DFT results

Formula  Symmetry  System  Theory  Remark  Result  measured
PbSnSbCl  Amm2  -  LDA  -  density of states within about 0.2 eV of the Fermi level 0.332 states/eV per atom; mean Fermi velocity 6.997 10⁵ m/s  -
germanium selenide (GeSe)  -  2D form, with the lattice vectors of GeS  HSE06@PBE  -  calculated band gap 0.41 eV  -
zirconium molybdenum nitride ZrMo5N6  C2/m, #12  under biaxial strain of +1.6% in the (001) plane, other dimensions fixed  r2SCAN  -  calculated band gap 0.00 eV  -
bismuth iridium cobalt oxide Bi2IrCoO6  P4mm, #99  -  LDA  doubtful: it includes the strain energy of another functional's geometry  formation energy -1.23 eV per atom  -
aluminum selenide Al6Se7  P21/m, #11  +2% (100) biaxial strain  HSE06  doubtful: the step to a band edge, which was taken from another method's bands, may not hold here  calculated band gap 0.56 eV  -
InN  F-43m  -2.4% biaxial strain in the (001) plane  PET-MAD-S 1.6 (machine-learned potential)  -  lowest optical phonon at the zone centre (negative if imaginary) 459.9 cm⁻¹  -
3R-MoS2  R3m  +1.5% biaxial strain in the (0001) plane, other dimensions held  SevenNet-l3i5+D3(BJ) (machine-learned potential)  without LO-TO splitting  highest zone-center phonon 454 cm⁻¹  unstrained MoS2 (P63/mmc): highest zone-centre phonon 470 cm⁻¹ (300 K, infrared reflectivity)
WReO6  Pmma  +3% uniaxial strain along [100]  PBE  -  density of states within about 0.4 eV of the Fermi level 0.137 states/eV per atom  -
vanadium tungsten hafnium carbide V2WHf2C5  R-3m, #166  -  MACE-MPA-0 (machine-learned potential)  without LO-TO splitting  highest zone-center phonon 643 cm⁻¹  -
clinoenstatite (magnesium metasilicate)  -  -  MACE-MPA-0 (machine-learned potential)  -  volume 10.8 Å³ per atom  volume 10.61 Å³/atom (diffraction)
CO2Ti2  I-4m2, #119  -  PBEsol  -  calculated band gap 0.86 eV  -
ε-hafnium dihydride  -  -  PBE  -  density of states within about 0.2 eV of the Fermi level 0.181 states/eV per atom; mean Fermi velocity 4.768 10⁵ m/s; Drude plasma energy (mean over directions) 3.945 eV; Drude plasma energy (in the basal plane) 3.904 eV; Drude plasma energy (along c) 4.026 eV; resistivity times mean free path, ρλ (mean over directions) 18.95 10⁻¹⁶ Ω m²  -
O6Pb2SbSc  P4/mmm, #123  -  PBEsol  -  lowest optical phonon at the zone centre (negative if imaginary) -140.6 cm⁻¹  -
SnO2  P-3m1  -  LDA  -  calculated band gap 2.06 eV  SnO2 (phase not stated): band gap 3.5 eV (before swift heavy ion irradiation)
CHf2N2Zr  I4mm, #107  -  SCAN  doubtful: it includes the strain energy of another functional's geometry  formation energy -1.74 eV per atom  -
hexagonal close-packed zinc  -  -  revPBE  -  density of states within about 0.2 eV of the Fermi level 0.235 states/eV per atom; mean Fermi velocity 12.05 10⁵ m/s; Drude plasma energy (mean over directions) 9.048 eV; Drude plasma energy (in the basal plane) 8.073 eV; Drude plasma energy (along c) 10.73 eV; resistivity times mean free path, ρλ (mean over directions) 8.790 10⁻¹⁶ Ω m²  plasma energy 10 eV, plasma energy 10.01 eV